Within HSE06, neutral antisite Pd on the Ga sublattice (site 3 of 3) in Ca2Pd3AuGa4 in P-4m2 (supercell of 30 atoms) is found to have a D(E) averaged from about 0.4 eV below to about 0.4 eV above E_F of 0.381 states/eV per atom. Within GAM, a sheet of NbS2 is found to have a D(E) averaged from about 0.4 eV below to about 0.4 eV above E_F of 0.539 states/eV per atom. Substitutional Sb on the Ge site (next to 2 C and 2 Ge) in Ge4SiC in I-4m2 (1 out of 20) was studied in PBEsol+D3(BJ), where its D(E) averaged from about 0.4 eV below to about 0.4 eV above E_F equals 0.155 states/eV per atom. YPd4P2 in C2/m was studied in r²SCAN+rVV10, where its D(E) averaged from about 0.4 eV below to about 0.4 eV above E_F equals 0.363 states/eV per atom. Lu substituting for Ti in TiRh3 in Pm-3m (12.5% Lu) was studied in r2SCAN, where its D(E) averaged from about 0.4 eV below to about 0.4 eV above E_F equals 0.856 states/eV per atom. Within PBEsol, Mg substituting for Ir in A15 Ti3Ir in Pm-3n (25% Mg) is found to have a D(E) averaged from about 0.4 eV below to about 0.4 eV above E_F of 1.371 states/eV per atom. Within HSEsol, a neutral Zn vacancy in LaZnGa3 in P-1 (supercell of 30 atoms) is found to have a D(E) averaged from about 0.4 eV below to about 0.4 eV above E_F of 0.254 states/eV per atom. Fe3CoB2 in Fmm2 was studied in PBEsol, where its D(E) averaged from about 0.4 eV below to about 0.4 eV above E_F equals 0.832 states/eV per atom, its spin polarization near the Fermi level equals -12.37 %, its maximum local spin moment equals 1.818 μB and its mixing enthalpy with respect to I4/mcm Fe2B and I4/mcm Co2B equals -9.218 meV/atom. Substitutional Si on the Ga site (13-fold site) in VCo2Ga3 in P4/mmm (1 out of 12) was studied in SOGGA, where its D(E) averaged from about 0.4 eV below to about 0.4 eV above E_F equals 0.702 states/eV per atom, its spin polarization near the Fermi level equals 2.41 %, its total spin moment m_s of the cell equals 0.836 μB and its maximum local spin moment equals 0.196 μB. SrNbIr2Al in I-4m2 was studied in r2SCAN, where its D(E) averaged from about 0.4 eV below to about 0.4 eV above E_F equals 0.774 states/eV per atom. Within OFR2, ScZr5Ru4 in P4/mmm is found to have a D(E) averaged from about 0.4 eV below to about 0.4 eV above E_F of 0.769 states/eV per atom. Within PBEsol, Hf2ZrSe4 in P1 is found to have a D(E) averaged from about 0.4 eV below to about 0.4 eV above E_F of 0.482 states/eV per atom and a mixing enthalpy with respect to C2/m Zr3Se4 and C2/m Hf3Se4 of -5.445 meV/atom. A neutral Hf vacancy (site 3 of 3) in Hf3Zr3CN3 in P1 (supercell of 30 atoms) was studied in HSE06, where its D(E) averaged from about 0.4 eV below to about 0.4 eV above E_F equals 0.327 states/eV per atom. Ni substituting for Si (site 4 of 6) in Ru5Co3Ge2Si6 in P4mm (16.7% Ni) was studied in PBEsol, where its D(E) averaged from about 0.4 eV below to about 0.4 eV above E_F equals 0.606 states/eV per atom, its spin polarization near the Fermi level equals -13.62 % and its maximum local spin moment equals 0.747 μB. Within r²SCAN+rVV10, VCo6Ge in P4/mmm (remark: doubtful) is found to have a D(E) averaged from about 0.4 eV below to about 0.4 eV above E_F of 0.880 states/eV per atom, a spin polarization near the Fermi level of -55.50 % and a maximum local spin moment of 1.747 μB. Within LDA, triplatinum tetroxide in Pm-3n is found to have a D(E) averaged from about 0.4 eV below to about 0.4 eV above E_F of 0.729 states/eV per atom. Within LDA, a neutral Ga vacancy in La3GaO in P4/mmm (25-atom cell) is found to have a D(E) averaged from about 0.4 eV below to about 0.4 eV above E_F of 0.858 states/eV per atom. Within r2SCAN, substitutional Ru on the Ti site in hexagonal titanium diboride (1 out of 8) is found to have a D(E) averaged from about 0.4 eV below to about 0.4 eV above E_F of 0.241 states/eV per atom. Within HSE06, Mn2FeGe3 in Cmmm is found to have a D(E) averaged from about 0.4 eV below to about 0.4 eV above E_F of 0.343 states/eV per atom, a spin polarization near the Fermi level of 7.06 % and a maximum local spin moment of 3.256 μB. Within BEEF-vdW, CaNiGa6 in P4/mmm is found to have a D(E) averaged from about 0.4 eV below to about 0.4 eV above E_F of 0.279 states/eV per atom. Within PBEsol, a neutral Se vacancy (4-fold site) in Ti4MnSe8 in I-4m2 (supercell of 26 atoms) is found to have a D(E) averaged from about 0.4 eV below to about 0.4 eV above E_F of 0.640 states/eV per atom, a spin polarization near the Fermi level of 4.10 %, a total spin moment m_s of the cell of 10.36 μB and a maximum local spin moment of 4.055 μB. BaMgAuSi2 in F222 was studied in LDA, where its D(E) averaged from about 0.4 eV below to about 0.4 eV above E_F equals 0.297 states/eV per atom. Substitutional Mn on the Ge site in tetragonal molybdenum digermanide (1 out of 18) was studied in PBEsol, where its D(E) averaged from about 0.4 eV below to about 0.4 eV above E_F equals 0.324 states/eV per atom, its spin polarization near the Fermi level equals 20.42 %, its total spin moment m_s of the cell equals 3.615 μB and its maximum local spin moment equals 3.386 μB. Within r2SCAN, Fe2Rh4Pt3 in C2/m (remark: not the ground state) is found to have a D(E) averaged from about 0.4 eV below to about 0.4 eV above E_F of 0.931 states/eV per atom, a spin polarization near the Fermi level of -2.63 % and a maximum local spin moment of 3.482 μB. Within HSEsol, substitutional Ag on the Tl site in Li2Tl in Cmcm (1 out of 12) is found to have a D(E) averaged from about 0.4 eV below to about 0.4 eV above E_F of 0.252 states/eV per atom. Within HSE06, a neutral C vacancy in Ta4SnC2As in P-6m2 (supercell of 32 atoms) is found to have a D(E) averaged from about 0.4 eV below to about 0.4 eV above E_F of 0.313 states/eV per atom. Within EV93, Hf3VN4 in R-3m is found to have a D(E) averaged from about 0.4 eV below to about 0.4 eV above E_F of 0.433 states/eV per atom. A neutral O interstitial in Pd6AgSb in P4/mmm (supercell of 32 atoms) was studied in r2SCAN, where its D(E) averaged from about 0.4 eV below to about 0.4 eV above E_F equals 0.671 states/eV per atom. Bi substituting for Sn in Ba2Zn2GeSn in P-6m2 (1 in 4) was studied in BEEF-vdW, where its D(E) averaged from about 0.4 eV below to about 0.4 eV above E_F equals 0.417 states/eV per atom. Within PBEsol, substitutional Hf on the Zr site in Zr2AgS4 in I41/amd (1 out of 8) is found to have a D(E) averaged from about 0.4 eV below to about 0.4 eV above E_F of 0.382 states/eV per atom. Within r²SCAN+D3(BJ), a neutral Se interstitial in WVS3Se in P3m1 (36-atom cell) is found to have a D(E) averaged from about 0.4 eV below to about 0.4 eV above E_F of 0.225 states/eV per atom, a spin polarization near the Fermi level of -37.34 %, a total spin moment m_s of the cell of 5.476 μB and a maximum local spin moment of 0.882 μB. face-centered cubic cobalt metal was studied in WC, where its D(E) averaged from about 0.4 eV below to about 0.4 eV above E_F equals 1.157 states/eV per atom, its spin polarization near the Fermi level equals -65.44 % and its maximum local spin moment equals 1.682 μB. Experiment gives Co (cubic close-packed (fcc), nanocrystalline, Fm-3m) an ordered moment of 1.8 μB (film, 21.6 nm, for Co, 300 K, SQUID magnetometry).